Simulation summary

compound & symmetry & system & method & remark & volume [Å³/atom] & measured \\
\hline
beta-lithium aluminide & - & (111) plane strained biaxially by +2% & DFT (r2SCAN) & - & 16.6 & - \\
ordered Sc$_{0.5}$In$_{0.5}$N & #166 & (0001) plane strained biaxially by +1.2% & PET-OMAD-S (machine-learned potential) & - & 12.1 & - \\
wurtzite AlN & P63mc & +3.6% uniaxial strain along [11-20] & DFT-PBE & - & 10.8 & unstrained AlN (P63mc): volume 10.43 Å³/atom (diffraction) \\
zinc pyroarsenate (Zn$_{2}$As$_{2}$O$_{7}$) & #12 & - & DFT (LDA) & - & 11.5 & Zn2As2O7 (C2/c): volume 12.13 Å³/atom (240 K, diffraction) \\
gamma-titanium monohydride & #131 & (001) plane strained biaxially by -1.5% & PW91 & - & 9.9 & - \\
cubic perovskite BZO & - & uniaxial strain ∥ [001]: +1.2% & rigid-ion Morse (force field) & - & 14.9 & unstrained BaZrO3 (Pm-3m): volume 14.73 Å³/atom (diffraction) \\
intermetallic NiCuIn & #156 & - & DFT-PBE & - & 14.8 & - \\
ordered PbHf$_{0.5}$Ti$_{0.5}$O$_{3}$ & #123 & - & PET-OMat-S (machine-learned potential) & - & 13.5 & - \\
Sn$_{5}$Ge$_{7}$ (tin germanide) & #143 & - & PET-OMat-S (machine-learned potential) & - & 29.0 & - \\
HfTiSe4 & Cmmm & +3% uniaxial strain along [100] & DFT-PBEsol & - & 24.1 & - \\
SnGe6Pb & P3m1 & - & DFT (LDA) & - & 26.0 & - \\
ordered Ba$_{0.5}$Sr$_{0.5}$TiO$_{3}$ & #107 & - & rigid-ion Morse (force field) & doubtful & 12.5 & - \\
Si$_{2}$CGe & #115 & (001) plane strained biaxially by +2% & PET-OMAD-S (machine-learned potential) & - & 15.3 & - \\
AlIn$_{2}$N$_{2}$Sb & #156 & - & PBE+D3(BJ) & - & 18.2 & - \\
ordered CuGa$_{0.5}$Al$_{0.5}$Se$_{2}$ & #82 & - & PET-OMAD-S (machine-learned potential) & - & 21.4 & - \\
wurtzite germanium carbide & - & - & DFT (r2SCAN) & - & 11.9 & - \\
cubic aluminum trifluoride & - & - & PET-OMat-S (machine-learned potential) & - & 12.0 & AlF3 (R-3c): volume 10.90 Å³/atom (diffraction) \\
Al2NP & Cm & - & PET-OMAD-S (machine-learned potential) & - & 14.8 & - \\
ordered Ge$_{0.75}$Si$_{0.25}$O$_{2}$ & #5 & uniaxial strain ∥ [100]: +2% & DFT-PBE & - & 15.7 & - \\
Hf2TiN3 & C2/m & -3% uniaxial strain along [001] & PET-OMAD-S (machine-learned potential) & - & 10.6 & - \\
ordered NiGe$_{0.25}$Si$_{0.75}$ & #146 & - & vdW-DF-C09 & - & 11.7 & - \\
CsGaOS & Pmm2 & - & DFT-PBE & - & 24.0 & - \\
intermetallic TaMoCo$_{6}$ & #123 & - & SevenNet-0 (machine-learned potential) & - & 11.9 & - \\
Bi$_{2}$PbSnO$_{6}$ (bismuth lead tin oxide) & #25 & - & SCAN & - & 16.7 & - \\